Simulation summary

Task: estimate the TPSSh result for Rb2Sn2SbBi (P3m1) (remark: doubtful: the step to a band edge, which was taken from another method's bands, may not hold here).
Answer: calculated band-gap energy 0.4 eV

Task: estimate the DFT (LDA) result for rhombohedral graphite (carbon).
Answer: volume 9 Å^3/atom
Measurements on it find a volume of 8.74 Å³/atom (diffraction).

Q: What does DFT-r2SCAN give for CoAu5In2Bi2 (P3m1) (at 2 GPa)?
A: The lattice parameter a is 4.470 Å, the lattice parameter c is 12.36 Å, the theoretical density is 13.14 g/cm3, the mean distance to the closest neighbouring atom is 2.738 Å, the shortest Au–neighbor distance in the first coordination shell is 2.727 Å and the longest Au bond length in the first coordination shell is 3.489 Å.

Q: What does DFT-PBEsol give for Ta7Cr6 (R-3m)?
A: The average DOS within approximately ±0.4 eV of the Fermi level is 0.866 states/eV per atom.

Q: What does DFT-r2SCAN give for Nb$_{2}$Cu (P6$_{3}$/mmc, hexagonal) (20 GPa)?
A: The average DOS within approximately ±0.2 eV of the Fermi level is 0.783 states/eV per atom.

Q: What does DFT (LDA) give for CaReF$_{6}$ (R$\bar{3}$, rhombohedral) (under uniaxial strain of -0.8% in the [0001] direction)?
A: The largest local spin magnetic moment μ$_{spin}$ is 2.158 Bohr magnetons.

Task: estimate the BEEF-vdW result for Ti$_{3}$In (Cmcm, orthorhombic) (remark: doubtful: it includes the strain energy of another functional's geometry).
Answer: heat of formation -0.1 eV/atom

Q: What does DFT-r2SCAN give for MgFeSn2O6 (R3)?
A: The lattice parameter a is 5.296 Å, the lattice parameter c is 14.15 Å, the theoretical density is 5.996 g/cm3 and the mean distance to the closest neighbouring atom is 2.046 Å.

Q: What does DFT-r2SCAN give for ZnAsP (P3m1)?
A: The heat of formation is 0.1 eV/atom.

Task: estimate the SCAN+rVV10 result for SrIr$_{3}$Al$_{2}$ (P6/mmm, hexagonal) (at the lattice parameters of SrIr$_{3}$Ga$_{2}$).
Answer: calculated band-gap energy 0.0 eV

Q: What does r2SCAN+D4 give for CaCd (Pnma)?
A: The average DOS within approximately ±0.2 eV of the Fermi level is 0.770 states/eV per atom.

Q: What does DFT-PBEsol give for ZrFeCo$_{4}$ (F$\bar{4}$3m, cubic) (-3.6% equibiaxial strain in (001), other strain components zero)?
A: The strain energy is 50.11 meV/atom and the mean biaxial stress (tension positive) is -19.54 GPa.

Task: estimate the DFT-HSE06 result for CaCuO$_{2}$ (Cmmm, orthorhombic) (biaxially strained by +3% in the (010) plane).
Answer: strain energy 17.98 meV/atom and mean biaxial stress (tension positive) 7.784 GPa

Q: What does SevenNet-l3i5 (machine-learned potential) give for Pd$_{4}$Cu$_{3}$Sn$_{2}$ (C2/m, monoclinic) (biaxially strained by -2% in the (100) plane)?
A: The volume is 15 Å^3/atom.

Task: estimate the DFT-PBEsol result for Fe2Pt2Pd5 (C2/m) (spins ferromagnetic).
Answer: net spin moment 0.9 μB/atom

Q: What does DFT-r2SCAN give for SrMg$_{2}$P$_{2}$ (I4/mmm, tetragonal)?
A: The heat of formation is -1.0 eV/atom.

Q: What does SCAN give for SnGe$_{2}$ (P6$_{2}$22, hexagonal)?
A: The average DOS within approximately ±0.2 eV of the Fermi level is 0.438 states/eV per atom.

Task: estimate the DFT-PBEsol result for Be2Zn2STe3 (Pmm2).
Answer: hole effective mass (harmonic mean over directions) 0.283 mₑ and median photon energy hν for optical transitions 4.984 eV

Task: estimate the DFT-PBEsol result for Y$_{3}$TaO$_{7}$ (Cmcm, orthorhombic) (biaxially strained by -2% in the (010) plane).
Answer: volume 13 Å^3/atom
As measured, unstrained Y3TaO7 (C2221) has a volume of 13.17 Å³/atom (diffraction).

Q: What does DFT (LDA) give for WMo3Se3Te5 (P3m1) (-1.5% biaxial strain in the (0001) plane) (remark: doubtful: the gap is so narrow that the bands may be crossed or inverted)?
A: The calculated minimum direct band gap is 0.952 eV.

Task: estimate the rev-vdW-DF2 result for CB$_{4}$Cl$_{6}$O (R3m, rhombohedral) (1 GPa) (remark: doubtful).
Answer: hole effective mass (harmonic mean over directions) 5.350 mₑ

Q: What does DFT-HSE06 give for GeSb$_{3}$ (R$\bar{3}$m, rhombohedral) (remark: doubtful: it includes the strain energy of another functional's geometry)?
A: The heat of formation is 0.1 eV/atom.

Q: What does r2SCAN+rVV10 give for Mn7Al2O6 (C2/m) (remark: doubtful: it includes the strain energy of another functional's geometry)?
A: The heat of formation is -1.4 eV/atom.

Task: estimate the DFT-r2SCAN result for B19 TiAu martensite (under uniaxial strain of -0.75% in the [010] direction).
Answer: calculated band-gap energy 0.0 eV